Computed values

formula, space group, functional, remark, result, experiment
LaHBrI, R3m, LDA, without LO-TO splitting, highest phonon wavenumber at q = 0 (without LO–TO splitting) 1010 cm^-1, -
calcium carbide-III, C2/m, PBEsol, -, volume 15.6 A^3/atom, CaC2 (P-1): volume 16.32 Å³/atom (diffraction)